First-principles data

MACE-MPA-0 (machine-learned potential) run on GaFe2Si (P-6m2) finished: Hill shear modulus = 75.42 GPa, Hill-averaged Young's modulus = 191.3 GPa, elastic stiffness c11 = 260.6 GPa, elastic stiffness c12 = 117.1 GPa, elastic stiffness c13 = 64.19 GPa, elastic stiffness c33 = 234.8 GPa
MACE-MPA-0 (machine-learned potential) run on In3As2Sb (Cm), ordered, space group Cm, 44% unlike pairs finished: Hill shear modulus = 18.15 GPa, Hill-averaged Young's modulus = 48.11 GPa, Poisson's ratio from the Hill-averaged bulk and shear moduli = 0.325, Vickers hardness predicted by an empirical model = 2.741 GPa, aggregate compressional wave velocity V_P = 3.616 km/s, aggregate shear-wave velocity V_S = 1.841 km/s
PET-MAD-S 1.6 (machine-learned potential) run on Mo2NbTa (P2/m) finished: Hill shear modulus = 64.60 GPa, Hill-averaged Young's modulus = 170.1 GPa, Poisson's ratio from the Hill-averaged bulk and shear moduli = 0.316, aggregate compressional wave velocity V_P = 4.567 km/s, aggregate shear-wave velocity V_S = 2.367 km/s, elastic Debye temperature θ_D = 308.2 K
SevenNet-0 (machine-learned potential) run on MoTaC2 (P4/mmm) finished: Hill shear modulus = 66.16 GPa, Hill-averaged Young's modulus = 184.9 GPa, elastic stiffness c11 = 368.4 GPa, elastic stiffness c12 = 278.8 GPa, elastic stiffness c13 = 229.9 GPa, elastic stiffness c33 = 494.2 GPa
GGA-PBE run on zinc-blende SiGe finished: Hill shear modulus = 55.32 GPa, Hill-averaged Young's modulus = 133.1 GPa, total energy with respect to the Pmna structure = 12.16 meV/atom
SevenNet-l3i5 (machine-learned potential) run on Li2LuInO4 (I-4m2) finished: Hill shear modulus = 44.66 GPa, Hill-averaged Young's modulus = 115.6 GPa, elastic stiffness c11 = 196.3 GPa, elastic stiffness c12 = 153.2 GPa, elastic stiffness c13 = 72.14 GPa, elastic stiffness c33 = 69.90 GPa
GGA-PBEsol run on AlGa2SbAs2 (P3m1) finished: Hill shear modulus = 34.27 GPa, Hill-averaged Young's modulus = 86.63 GPa, elastic stiffness c11 = 109.1 GPa, elastic stiffness c12 = 38.88 GPa, elastic stiffness c13 = 31.90 GPa, elastic stiffness c33 = 126.8 GPa
PET-OMat-S (machine-learned potential) run on ZnIn2S4 (ZIS) (Ama2) finished: Hill shear modulus = 18.67 GPa, Hill-averaged Young's modulus = 46.95 GPa, highest Γ-point phonon frequency of the simulation cell = 317.4 1/cm, configurational energy (I-4 ordering taken as zero) = 12.57 meV/atom, Poisson's ratio from the Hill-averaged bulk and shear moduli = 0.257, aggregate compressional wave velocity V_P = 3.774 km/s
GGA-PBE run on Fe4N (tetrairon nitride) (Pm-3m) (remark: doubtful) finished: Hill shear modulus = 49.84 GPa, Hill-averaged Young's modulus = 139.2 GPa, elastic stiffness c11 = 329.4 GPa, elastic stiffness c12 = 171.8 GPa, elastic stiffness c44 = 36.35 GPa, Poisson's ratio from the Hill-averaged bulk and shear moduli = 0.397; vs expt.: Young's modulus = 159 GPa (powder, nanoindentation)
GGA-PBE run on cubic SrTiO3 (Pm-3m) finished: Hill shear modulus = 108.9 GPa, Hill-averaged Young's modulus = 269.4 GPa, elastic stiffness c11 = 314.0 GPa, elastic stiffness c12 = 98.66 GPa, elastic stiffness c44 = 109.8 GPa; vs expt.: shear modulus = 116.78 GPa (perovskite, cubic, 298 K, Hill average of single-crystal constants, ultrasonic pulse), Young's modulus = 285 GPa, C11 = 316 GPa (cubic perovskite), C12 = 100.64 GPa (cubic, single crystal, 298 K), C44 = 123.6 GPa (single crystal, 293 K, ultrasonic)
PET-OMat-S (machine-learned potential) run on Pb3Si4Ge7 (Cm) finished: Hill shear modulus = 29.43 GPa, Hill-averaged Young's modulus = 73.92 GPa
MACE-MPA-0 (machine-learned potential) run on GePN3 (Amm2) finished: Hill shear modulus = 105.2 GPa, Hill-averaged Young's modulus = 262.4 GPa, Poisson's ratio from the Hill-averaged bulk and shear moduli = 0.247, aggregate compressional wave velocity V_P = 8.898 km/s, aggregate shear-wave velocity V_S = 5.157 km/s, elastic Debye temperature θ_D = 739.6 K
MACE-MPA-0 (machine-learned potential) run on MgTiCo6C2 (P4/mmm) finished: Hill shear modulus = 85.57 GPa, Hill-averaged Young's modulus = 223.6 GPa, elastic stiffness c11 = 359.6 GPa, elastic stiffness c12 = 111.0 GPa, elastic stiffness c13 = 112.5 GPa, elastic stiffness c33 = 344.6 GPa
DFT-LDA run on Ti2N2IBr (Pmm2) (remark: doubtful) finished: Hill shear modulus = 41.74 GPa, Hill-averaged Young's modulus = 102.4 GPa, Poisson's ratio from the Hill-averaged bulk and shear moduli = 0.226
SevenNet-0+D3(BJ) (machine-learned potential) run on ScCu3Ga2O6 (C2/m) finished: Hill shear modulus = 40.85 GPa, Hill-averaged Young's modulus = 111.8 GPa
PET-OMAD-S (machine-learned potential) run on ReMoO6 (P4mm) finished: Hill shear modulus = 110.0 GPa, Hill-averaged Young's modulus = 283.4 GPa, elastic stiffness c11 = 371.9 GPa, elastic stiffness c12 = 239.0 GPa, elastic stiffness c13 = 100.4 GPa, elastic stiffness c33 = 396.8 GPa
SevenNet-0 (machine-learned potential) run on AlBaBO3F2 (P-62c) finished: Hill shear modulus = 34.44 GPa, Hill-averaged Young's modulus = 88.21 GPa, elastic stiffness c11 = 139.2 GPa, elastic stiffness c12 = 68.82 GPa, elastic stiffness c13 = 33.35 GPa, elastic stiffness c33 = 85.88 GPa
PET-MAD-S 1.6 (machine-learned potential) run on InScYN3 (P3m1) finished: Hill shear modulus = 105.8 GPa, Hill-averaged Young's modulus = 263.7 GPa, elastic stiffness c11 = 337.4 GPa, elastic stiffness c12 = 98.06 GPa, elastic stiffness c13 = 83.26 GPa, elastic stiffness c33 = 351.9 GPa
PET-OMAD-S (machine-learned potential) run on CdCsIBr2 (P4/mmm) finished: Hill shear modulus = 13.45 GPa, Hill-averaged Young's modulus = 34.65 GPa, elastic stiffness c11 = 50.47 GPa, elastic stiffness c12 = 16.58 GPa, elastic stiffness c13 = 15.37 GPa, elastic stiffness c33 = 49.69 GPa
EAM (force field) run on PtCuAl (P3m1) (remark: doubtful: it relaxed to a cell whose proportions differ from the given one's by over 8%) finished: Hill shear modulus = 45.98 GPa, Hill-averaged Young's modulus = 125.0 GPa, elastic stiffness c11 = 236.2 GPa, elastic stiffness c12 = 129.9 GPa, elastic stiffness c13 = 96.95 GPa, elastic stiffness c33 = 215.2 GPa
GGA-PBEsol run on Al3PAsSb (Cm) finished: Hill shear modulus = 37.13 GPa, Hill-averaged Young's modulus = 94.48 GPa, Poisson's ratio from the Hill-averaged bulk and shear moduli = 0.272, Vickers hardness predicted by an empirical model = 5.606 GPa, aggregate compressional wave velocity V_P = 5.760 km/s
SevenNet-l3i5+D3(BJ) (machine-learned potential) run on Ge5HfN8 (R-3m) finished: Hill shear modulus = 123.9 GPa, Hill-averaged Young's modulus = 309.5 GPa, elastic stiffness c11 = 406.9 GPa, elastic stiffness c12 = 145.9 GPa, elastic stiffness c13 = 103.4 GPa, elastic stiffness c33 = 346.8 GPa
MACE-MPA-0 (machine-learned potential) run on PdSi (palladium monosilicide) (P213), lattice fixed to that of CoSi finished: Hill shear modulus = 155.3 GPa, Hill-averaged Young's modulus = 425.8 GPa, elastic stiffness c11 = 768.6 GPa, elastic stiffness c12 = 442.2 GPa, elastic stiffness c44 = 150.2 GPa
PET-OMat-S (machine-learned potential) run on Sn6CuAu2Pt3 (P-3m1) finished: Hill shear modulus = 22.00 GPa, Hill-averaged Young's modulus = 61.10 GPa, elastic stiffness c11 = 106.7 GPa, elastic stiffness c12 = 79.53 GPa, elastic stiffness c13 = 74.58 GPa, elastic stiffness c33 = 163.3 GPa
EAM (force field) run on Fe2CoPd (P4/mmm) finished: Hill shear modulus = 38.36 GPa, Hill-averaged Young's modulus = 106.4 GPa, elastic stiffness c11 = 223.8 GPa, elastic stiffness c12 = 127.2 GPa, elastic stiffness c13 = 158.8 GPa, elastic stiffness c33 = 152.0 GPa
PET-OMAD-S (machine-learned potential) run on CsGeClI2 (Pmmm) finished: Hill shear modulus = 10.46 GPa, Hill-averaged Young's modulus = 26.86 GPa, Poisson's ratio from the Hill-averaged bulk and shear moduli = 0.284, aggregate compressional wave velocity V_P = 2.758 km/s, aggregate shear-wave velocity V_S = 1.514 km/s, elastic Debye temperature θ_D = 152.2 K
PET-OMat-S (machine-learned potential) run on AlGa2ScN4 (P-42m) finished: Hill shear modulus = 76.24 GPa, Hill-averaged Young's modulus = 197.3 GPa, elastic stiffness c11 = 228.1 GPa, elastic stiffness c12 = 128.6 GPa, elastic stiffness c13 = 125.2 GPa, elastic stiffness c33 = 224.0 GPa
vdW-DF-C09 run on ZrNF (zirconium nitride fluoride) (F-43m) finished: Hill shear modulus = 71.30 GPa, Hill-averaged Young's modulus = 192.4 GPa, elastic stiffness c11 = 433.6 GPa, elastic stiffness c12 = 103.3 GPa, elastic stiffness c44 = 37.37 GPa
GGA-PBE run on β-tin nitride finished: Hill shear modulus = 34.38 GPa, Hill-averaged Young's modulus = 93.26 GPa, elastic stiffness c11 = 143.1 GPa, elastic stiffness c12 = 98.05 GPa, elastic stiffness c13 = 64.87 GPa, elastic stiffness c33 = 241.1 GPa; vs expt.: Sn3N4 (γ, spinel, Fd-3m): shear modulus = 64 GPa (nanoindentation)
GGA-PBE run on ZnTe (zinc telluride) finished: Hill shear modulus = 22.50 GPa, Hill-averaged Young's modulus = 57.72 GPa, elastic stiffness c11 = 64.08 GPa, elastic stiffness c12 = 34.29 GPa, elastic stiffness c44 = 29.67 GPa; vs expt.: shear modulus = 23.5 GPa, Young's modulus = 61.1 GPa, C11 = 72.2 GPa (cubic), C12 = 40.7 GPa (cubic), C44 = 31.2 GPa (300 K)
GGA-PBEsol run on Ca2Rb2Cl5Br (Cmmm) finished: Hill shear modulus = 11.93 GPa, Hill-averaged Young's modulus = 30.91 GPa, Poisson's ratio from the Hill-averaged bulk and shear moduli = 0.296, aggregate compressional wave velocity V_P = 3.895 km/s, aggregate shear-wave velocity V_S = 2.097 km/s
PET-OMAD-S (machine-learned potential) run on Al5P4As (I-4) finished: Hill shear modulus = 41.21 GPa, Hill-averaged Young's modulus = 105.4 GPa, elastic stiffness c11 = 125.3 GPa, elastic stiffness c12 = 51.32 GPa, elastic stiffness c13 = 60.98 GPa, elastic stiffness c33 = 116.2 GPa